Measurements on LiBaB9O15 (R-3c) find a volume of 11.37 Å³/atom (293 K, diffraction).
Task: estimate the HSE06+D3 result for LiBaB$_9$O$_{15}$ (R-3c).
Answer: volume 11.3 Å³/atom